DFT results

Q: What does r²SCAN give for Na3AuSe2 in R-3c?
A: The direction-averaged hole mass mh (harmonic mean) is 1.039 m_0.

Task: estimate the HSE06 result for YSc6InN8 in Cmmm.
Answer: volume per atom 11.9 A^3/atom

Q: What does GGA-PBEsol give for ordered Zr3In0.5Al0.5 in Pm-3?
A: The lowest optical phonon frequency at Γ (imaginary shown as negative) is 108.0 cm⁻¹, the electron-phonon coupling constant λ is 0.645 and the average distance an electron travels between collisions at 300 K is 2.690 nm.

Q: What does PBEsol+DMFT give for Zr2PtNiGe2 in P-4m2 (on the lattice of Ti2PtNiGe2)?
A: The maximum dynamically screened moment of a d shell in the paramagnetic state is 0.000 μB and the largest instantaneous d-shell moment m_inst is 1.013 μB.

Q: What does GGA-PBEsol give for RbBrCl2 in R-3m (using the CsBrCl2 cell parameters)?
A: The mean nearest-neighbor separation is 2.668 Å and the mean bond length between the Rb site and its 8 nearest neighbours is 3.545 Å.

Task: estimate the PET-OMAD-S (machine-learned potential) result for Rb2PdH6 in Fm-3m.
Answer: bulk modulus K 14 GPa

Task: estimate the r²SCAN result for HfTiMoCo in P4mm (using the HfTiMoPt cell parameters) (remark: without LO-TO splitting).
Answer: ω_max(Γ) 257 cm⁻¹

Task: estimate the CHGNet 0.3.0 (machine-learned potential) result for W2AuPd3 in Pmm2 ([001] axis strained by +2.4%, remaining dimensions unchanged) (remark: without LO-TO splitting).
Answer: ω_max(Γ) 149 cm⁻¹

Q: What does PET-MAD-S 1.6 (machine-learned potential) give for Ag2HgGeSe2Te2 in Fmm2 (+1.5% strain applied along the [100] axis)?
A: The volume per atom is 29.6 A^3/atom.

Q: What does TM give for HfAg2 in P6/mmm?
A: The enthalpy of formation is 0.02 eV per atom.

Q: What does PBEsol+D3(BJ) give for H4GeNCl3 in R3 (under an applied pressure of 2 GPa)?
A: The lowest optical phonon frequency at Γ (imaginary shown as negative) is 59.62 cm⁻¹.

Q: What does rVV10 give for MoOBr4 in P1?
A: The volume per atom is 25.9 A^3/atom.

Task: estimate the HSE06 result for NaKS in P4/nmm.
Answer: theoretical density 1.844 g/cm³, mean nearest-neighbor separation 2.806 Å, cell length a 4.674 Å, lattice parameter c 7.762 Å and mean bond length between the K site and its 4 nearest neighbours 3.086 Å

Task: estimate the HSE06 result for ordered Cd0.2Zn0.8Se in R3m (-2.25% equibiaxial strain in (0001)).
Answer: lowest optical phonon frequency at Γ (imaginary shown as negative) 31.24 cm⁻¹

Task: estimate the GGA-PBEsol result for Fe3Ir4Ga in P4/mmm.
Answer: total magnetic moment per atom 1.49 μB per atom

Q: What does rSCAN give for rock-salt NaBr in Fm-3m (-1% strain applied along the [110] axis)?
A: The direction-averaged hole mass mh (harmonic mean) is 1.008 m_0.

Task: estimate the rVV10 result for TaF4 in I4/mmm (-3% equibiaxial strain in (001)) (remark: without LO-TO splitting).
Answer: ω_max(Γ) 628 cm⁻¹

Q: What does LDA give for Cs2H2FCl3 in Fmm2 (-1.2% strain applied along the [100] axis)?
A: The volume per atom is 24.9 A^3/atom.

Q: What does r²SCAN give for Tl2HfBr6 in C2/m (remark: without LO-TO splitting)?
A: The ω_max(Γ) is 204 cm⁻¹.

As measured, unstrained SbNbO4 (Pna21) has a volume of 13.47 Å³/atom (diffraction).
Task: estimate the GGA-PBEsol result for SbNbO4 in Cmc21 (+1.6% equibiaxial strain in (001)).
Answer: volume per atom 14.0 A^3/atom

Q: What does r²SCAN give for TiRhPdCu in Pmmm?
A: The average DOS within approximately ±0.2 eV of the Fermi level is 0.229 states/eV per atom, the average Fermi velocity is 3.646 10⁵ m/s, the VRH shear modulus G is 89.81 GPa, the E_VRH is 234.9 GPa, the ν_VRH is 0.308 and the longitudinal sound velocity vl (polycrystalline) is 5.779 km s⁻¹.

Task: estimate the PET-MAD-S 1.6+D3(BJ) (machine-learned potential) result for MgZn2CdSTe3 in Pm.
Answer: transverse acoustic velocity vT in polycrystalline form 1.901 km s⁻¹ and Debye temperature derived from elastic moduli 208.4 K

Q: What does HSE06 give for CdHg2Be2Te5 in R3m?
A: The calculated energy band gap is 0.89 eV.

Q: What does GGA-PBEsol give for Zr3TiPb2O4 in Amm2 (remark: doubtful)?
A: The enthalpy of formation is -2.07 eV per atom.